First-principles data

| Crystal | Space group | Case | Method | Volume [Å³ per atom] | measured |
|---|---|---|---|---|---|
| B2NP | P-4m2 | +1% uniaxial strain along [001] | LDA | 8.5 | - |
| zinc-blende GaAs | F-43m | -3% biaxial strain in the (111) plane | r2SCAN+rVV10 | 21.5 | unstrained GaAs (F-43m): volume 22.59 Å³/atom (diffraction) |
| ordered Mg0.25Zn0.75S | P-43m, no. 215 | - | PBEsol | 20.0 | - |
| TaMoCN | P3m1, no. 156 | - | BLYP | 11.3 | - |
| TiHfCN | P4/mmm | - | r2SCAN | 11.0 | - |
| β-Sn | I41/amd | - | PW91 | 28.9 | volume 27.06 Å³/atom (298 K, diffraction) |
| C54 TiSi2 | - | under uniaxial strain of +0.75% in the [010] direction | MACE-MPA-0 (machine-learned potential) | 14.1 | unstrained TiSi2 (Fddd): volume 14.14 Å³/atom (diffraction) |
| wurtzite ZnS | P63mc, no. 186 | +1% equibiaxial strain in (0001) | revPBE+D3(BJ) | 20.0 | unstrained ZnS (P63mc): volume 19.81 Å³/atom (diffraction) |
| AlB2-type TiB2 | - | - | PBE | 8.6 | volume 8.59 Å³/atom (diffraction) |
| cubic Laves phase Al2La | Fd-3m | - | PBEsol | 21.8 | - |
| CaIn2 | P63/mmc, no. 194 | - | PBEsol | 26.0 | - |
| gamma-TiCu | P4/nmm, no. 129 | - | LDA | 13.2 | volume 14.22 Å³/atom (diffraction) |